compound & space group & method & cell volume per atom [Å3/atom] & measured \\
\hline
Cs₂Au₃Sn₂ & R-3m, rhombohedral & r²SCAN & 44.9 & - \\
Y₇ZrSi₈O₂₈ & P1, triclinic & r²SCAN & 12.8 & - \\
Sc5TeSe4 & Immm & r²SCAN & 21.4 & - \\
Nd₂CoC & Immm, orthorhombic & r²SCAN & 23.0 & - \\
Ti₁₆SiC₈As₇ & P-6m2, hexagonal & r²SCAN & 13.2 & - \\
KAs4O6(N3) & P6/mmm & r2SCAN+rVV10 & 15.6 & - \\
GdIr₂Ga₂ & P4/nmm, tetragonal & r²SCAN & 18.1 & - \\
Ta₂Cr₃Si & P6₃/mmc, hexagonal & r2SCAN+rVV10 & 13.5 & - \\
Sr₄Pt₃Cu & Pmm2, orthorhombic & r2SCAN+rVV10 & 26.2 & - \\
Sm₂Ni₂In & Cmmm, orthorhombic & r²SCAN & 21.2 & - \\
KClO4 & Pnma & r²SCAN & 14.9 & volume 14.80 Å³/atom (120 K, diffraction) \\
LiSrBi & Pnma, orthorhombic & r²SCAN & 29.0 & - \\